DFT results

At the r2SCAN meta-GGA level, Au$_2$AgIn in P4/mmm (remark: doubtful: it relaxed to a cell whose proportions differ from the given one's by over 8%) shows a V/N of 18.4 Å3/atom.
According to PET-OMAD-S (machine-learned potential), In$_2$AlP$_3$ in P3m1 has a V/N of 23.7 Å3/atom.
At the BEEF-vdW level, A15 V$_3$Ir in Pm-3n (-1.5% uniaxial strain along [001]) shows a V/N of 13.6 Å3/atom. Measurements on unstrained V3Ir (Pm-3n) find a volume of 13.70 Å³/atom (diffraction).
According to PET-OMAD-S (machine-learned potential), VGeBi in I4mm has a V/N of 18.8 Å3/atom.